Calculated properties

Crystal; Space group; Case; Functional; Result; observed
Ti2FeZn3; P63/mmc; -; DFT-r2SCAN; "D_calc 6.66 g cm⁻³; decomposition energy (negative if stable) 85 meV per atom; cohesive energy E_c 3.26 eV atom⁻¹; N(E_F) 0.55 per eV per atom"; -
Sc2MgFeRh2; P-3m1; -; DFT-PBEsol; V/N 15 Å³/atom; -
CdIn2SnSb4; P2221; -; r²SCAN+rVV10; heat of formation -0.1 eV atom⁻¹; -
MnScF7; Imma; -; r²SCAN+U; "elastic shear modulus 20 GPa; elastic modulus 49 GPa"; -
pyrochlore Gd2Ru2O7; -; -; DFT-r2SCAN; heat of formation -2.4 eV atom⁻¹; -
PmUSn3; Cmmm; -; DFT-r2SCAN; "D_calc 8.97 g cm⁻³; decomposition energy (negative if stable) 70 meV per atom; N(E_F) 0.47 per eV per atom"; -
CaFeGe; P4/nmm; -; DFT-r2SCAN; "D_calc 4.65 g cm⁻³; decomposition energy (negative if stable) 99 meV per atom; cohesive energy E_c 3.95 eV atom⁻¹; N(E_F) 0.02 per eV per atom"; -
Na2SnTeO6; P21/c; -; the RPA on the volume (on PBEsol's orbitals); V_0 (RPA) 11.39 Å³/atom; volume 11.35 Å³/atom (diffraction)
Y2Cr3Sn5; P4/mnc; -; DFT-r2SCAN; "max. atomic moment 3.61 Bohr magnetons; magnetic polarization J 0.00 T; magnitude of the spin polarisation of the Fermi-level density of states 0.00 %; energetic preference for ferromagnetism over the lowest-lying alternative ordering -95 meV per magnetic atom"; -
Cu2Se; P21/c; no spin; r²SCAN+rVV10; "D_calc 6.97 g cm⁻³; cohesive energy E_c 3.78 eV atom⁻¹"; "Cu2Se (monoclinic): density 6.84 g/cm³; Cu2Se (phase not stated): cohesive energy 3.34 eV per atom (heats of formation)"
(301) Fe4Co3Ni surface; P4/mmm; -; DFT-r2SCAN; surface energy 2.6 J m⁻²; -
InSnTe; R-3m; -; optB86b-vdW; net spin moment 0.0 μB/atom; -